Calculated properties

Measurements on HfS2 (P-3m1) find a = 3.623 Å. According to r²SCAN+rVV10, 1T-HfS2 (space group P-3m1, trigonal) has a unit-cell parameter a of 3.630 Å and a unit-cell parameter c of 5.881 Å.

In the lab, NiSi (Pnma) shows a = 5.182, b = 3.334, c = 5.619 Å (powder X-ray diffraction, on the paper's own axes) and a density of 5.92 g/cm³. According to DFT-r2SCAN, MnP-type NiSi (space group Pnma, orthorhombic) has a unit-cell parameter a of 5.089 Å, a b of 3.361 Å, a unit-cell parameter c of 5.562 Å, a density of 6.059 g cm⁻³, a mean nearest-neighbour (NN) spacing of 2.263 Å and a minimum nearest-neighbour distance of 2.263 Å.

At the r²SCAN+D3(BJ) level, Br substituting for Se (site 2 of 5) in Pt5SSe5Te4 (space group P3m1) (1 in 15) shows a unit-cell parameter a of 3.853 Å, a unit-cell parameter c of 25.98 Å, a mean dopant–neighbour distance over the 3 closest atoms of 2.695 Å and a relative change in mean atomic volume of 0.775 %.

At the DFT-r2SCAN level, Zn substituting for Pt (next to 3 Ga, 4 Pt and 4 Y) in Y2Pt4InGa (space group P-3m1) (6.25% Zn) shows a unit-cell parameter a of 4.466 Å, a unit-cell parameter c of 9.040 Å, a mean dopant–neighbour distance over the 11 closest atoms of 2.886 Å and a relative change in mean atomic volume of 0.284 %.

According to DFT-r2SCAN, Bi substituting for Sn (5-fold site) in PbSnSSe (space group Cm) (1 in 6) has a unit-cell parameter a of 14.74 Å, a b of 4.156 Å, a unit-cell parameter c of 8.812 Å, a mean dopant–neighbour distance over the 5 closest atoms of 2.904 Å and a relative change in mean atomic volume of -0.642 %.

According to DFT-r2SCAN, the point defect Si_P in Fe2P2O7 (space group C2/m, monoclinic) (substitution level 1/6) (remark: doubtful: the cells may differ in a second way, such as a distortion that only some of them made, so their differences needn't come from the stated change) has a unit-cell parameter a of 6.534 Å, a b of 8.407 Å, a unit-cell parameter c of 4.501 Å and a relative change in mean atomic volume of -0.222 %.

According to DFT-r2SCAN, intermetallic ScRuIn (space group P-62m, hexagonal) has a unit-cell parameter a of 7.596 Å, a unit-cell parameter c of 3.359 Å, a density of 7.742 g cm⁻³, a mean nearest-neighbour (NN) spacing of 2.782 Å and a minimum nearest-neighbour distance of 2.714 Å.

At the DFT-r2SCAN level, potassium gold chloride (KAuCl2) (space group P63/mmc, hexagonal) shows a unit-cell parameter a of 4.869 Å, a unit-cell parameter c of 14.63 Å, a density of 3.395 g cm⁻³, a mean nearest-neighbour (NN) spacing of 2.487 Å and a minimum nearest-neighbour distance of 2.271 Å.

According to DFT-r2SCAN, the point defect Sb_Ga in chalcopyrite AgGaS2 (space group I-42d, tetragonal) (substitution level 1/8) has a unit-cell parameter a of 5.765 Å, a unit-cell parameter c of 10.66 Å, a mean dopant–neighbour distance over the 4 closest atoms of 2.625 Å and a relative change in mean atomic volume of 2.997 %.

According to DFT-r2SCAN, Ag substituting for Cu (10-fold site) in YHfCu4 (space group P4/mmm) (6.25% Ag) has a unit-cell parameter a of 3.367 Å, a unit-cell parameter c of 8.645 Å, a mean dopant–neighbour distance over the 10 closest atoms of 2.815 Å and a relative change in mean atomic volume of 1.579 %.

At the DFT-r2SCAN level, the point defect Si_Pt (site 3 of 3) in platinum sulfide (PtS) (space group P42/m, tetragonal) (substitution level 1/16) shows a unit-cell parameter a of 6.468 Å, a unit-cell parameter c of 6.619 Å, a mean dopant–neighbour distance over the 4 closest atoms of 2.451 Å and a relative change in mean atomic volume of 0.605 %.

At the DFT-r2SCAN level, magnesium palladium carbide (Mg15PdC8) (space group F-43m, cubic) shows a unit-cell parameter a of 10.84 Å.

According to DFT-r2SCAN, the point defect Re_Ta in L12 TaRh3 (substitution level 1/8) has a unit-cell parameter a of 3.858 Å, a mean dopant–neighbour distance over the 12 closest atoms of 2.692 Å and a relative change in mean atomic volume of -0.451 %.

At the DFT-r2SCAN level, the point defect Lu_Ba (site 2 of 2) in Ba4NiSbO8 (space group P2/m, monoclinic) (substitution level 1/8) shows a unit-cell parameter a of 5.697 Å, a b of 5.702 Å, a unit-cell parameter c of 7.181 Å, a mean dopant–neighbour distance over the 9 closest atoms of 2.559 Å and a relative change in mean atomic volume of -1.491 %.

According to DFT-r2SCAN, the point defect Cl_Se in Zn4SSeTe2 (space group I-4, tetragonal) (substitution level 1/4) has a unit-cell parameter a of 5.839 Å, a unit-cell parameter c of 11.71 Å, a mean dopant–neighbour distance over the 4 closest atoms of 2.603 Å and a relative change in mean atomic volume of 1.433 %.

At the r²SCAN+D3(BJ) level, the point defect As_S in WMoSSe3 (space group R3m, rhombohedral) (substitution level 1/4) shows a unit-cell parameter a of 3.288 Å, a unit-cell parameter c of 37.91 Å, a mean dopant–neighbour distance over the 3 closest atoms of 2.518 Å and a relative change in mean atomic volume of -0.378 %.

At the DFT-HSE06 level, strontium silver zirconium sulfide (Sr2Ag2ZrS5) (space group C2/m, monoclinic) shows a unit-cell parameter a of 13.11 Å, a b of 3.892 Å, a unit-cell parameter c of 10.28 Å, a density of 4.726 g cm⁻³, a mean nearest-neighbour (NN) spacing of 2.634 Å and a conventional unit-cell parameter β of 120.5 °.

At the DFT-PBEsol level, the point defect F_O (site 5 of 5) in H2CuSeO5 (space group P-1, triclinic) (substitution level 1/20) shows a unit-cell parameter a of 5.309 Å, a b of 5.455 Å, a unit-cell parameter c of 7.744 Å, an avg. dopant–NN distance of 1.906 Å and a relative change in mean atomic volume of 1.261 %.

At the DFT-r2SCAN level, Mn substituting for Zr (12-fold site) in Zr5Te4 (space group I4/m) (1 in 15) shows a unit-cell parameter a of 10.82 Å, a unit-cell parameter c of 3.874 Å, a mean dopant–neighbour distance over the 12 closest atoms of 3.121 Å and a relative change in mean atomic volume of -0.981 %.

According to DFT-r2SCAN, Si substituting for O (next to 1 Al and 2 W) in WAlO4 (space group Cmmm) (6.25% Si) has a unit-cell parameter a of 6.470 Å, a b of 6.890 Å, a unit-cell parameter c of 2.759 Å, a mean dopant–neighbour distance over the 3 closest atoms of 1.834 Å and a relative change in mean atomic volume of 3.506 %.

According to DFT-r2SCAN, intermetallic Ti5Al3 (space group Fmmm, orthorhombic) has a unit-cell parameter a of 5.731 Å, a b of 8.050 Å, a unit-cell parameter c of 11.38 Å, a density of 4.053 g cm⁻³, a mean nearest-neighbour (NN) spacing of 2.819 Å and an average distance between Ti and its 12 nearest neighbours of 2.851 Å.

According to DFT-r2SCAN, the point defect Si_C in 211 MAX phase Ti2AlC (substitution level 1/8) has a unit-cell parameter a of 3.102 Å, a unit-cell parameter c of 13.76 Å, a mean dopant–neighbour distance over the 6 closest atoms of 2.311 Å and a relative change in mean atomic volume of 3.400 %.

According to DFT-r2SCAN, Si substituting for Ga (site 3 of 4) in Ga4Al3P2As5 (space group R3m) (1 in 12) has a unit-cell parameter a of 3.973 Å, a unit-cell parameter c of 67.85 Å, a mean dopant–neighbour distance over the 4 closest atoms of 2.381 Å and a relative change in mean atomic volume of -0.011 %.

At the DFT-HSE06 level, rubidium lithium zinc telluride (RbLiZnTe2) (space group I-4m2, tetragonal) shows a unit-cell parameter a of 6.287 Å, a b of 6.287 Å, a unit-cell parameter c of 15.31 Å, a density of 4.534 g cm⁻³, a mean nearest-neighbour (NN) spacing of 2.957 Å and an average distance between Te and its 4 nearest neighbours of 2.732 Å.

At the DFT-r2SCAN level, vanadium niobium tungsten oxide (VNbW2O10) (space group P4mm, tetragonal) shows a unit-cell parameter a of 6.846 Å and a unit-cell parameter c of 4.197 Å.

According to DFT-r2SCAN, La6NiSn2 (space group Fm-3m) has a unit-cell parameter a of 10.38 Å.

According to DFT-PBEsol, Ir6NiGa5 (space group Immm) has a unit-cell parameter a of 4.233 Å, a b of 6.000 Å, a unit-cell parameter c of 12.73 Å, a density of 16.03 g cm⁻³, a mean nearest-neighbour (NN) spacing of 2.580 Å and a minimum nearest-neighbour distance of 2.557 Å.

According to DFT-PBEsol, PrTeCl (space group P4/nmm) has a unit-cell parameter a of 4.399 Å, a unit-cell parameter c of 8.119 Å, a density of 6.424 g cm⁻³, a mean nearest-neighbour (NN) spacing of 3.029 Å and a minimum nearest-neighbour distance of 2.927 Å.

At the DFT-r2SCAN level, Al substituting for Si in beta-Si3N4 (space group P63/m) (1 in 12) shows a unit-cell parameter a of 7.650 Å, a unit-cell parameter c of 2.917 Å, a mean dopant–neighbour distance over the 4 closest atoms of 1.828 Å and a relative change in mean atomic volume of 1.626 %.

According to DFT-r2SCAN, the point defect Pt_Pd (next to 2 Ge and 9 Pd) in palladium germanide (Pd5Ge) (space group C2/m, monoclinic) (substitution level 1/30) has a unit-cell parameter a of 5.539 Å, a b of 7.724 Å, a unit-cell parameter c of 8.472 Å, a mean dopant–neighbour distance over the 11 closest atoms of 2.780 Å and a relative change in mean atomic volume of 0.084 %.

According to DFT-HSE06, substitutional Rb on the K site (next to 4 Bi, 1 K and 6 Na) in ordered K$_{1.5}$Na$_{1.5}$Bi (space group P3m1, no. 156) (1-in-12 replacement) has a unit-cell parameter a of 5.673 Å, a unit-cell parameter c of 10.90 Å, a mean dopant–neighbour distance over the 11 closest atoms of 3.737 Å and a relative change in mean atomic volume of 0.841 %.

At the DFT-r2SCAN level, intermetallic Ti2Mo5 (space group R-3m, rhombohedral) shows a unit-cell parameter a of 4.438 Å, a unit-cell parameter c of 19.23 Å, a density of 8.740 g cm⁻³, a mean nearest-neighbour (NN) spacing of 2.679 Å and a minimum nearest-neighbour distance of 2.659 Å.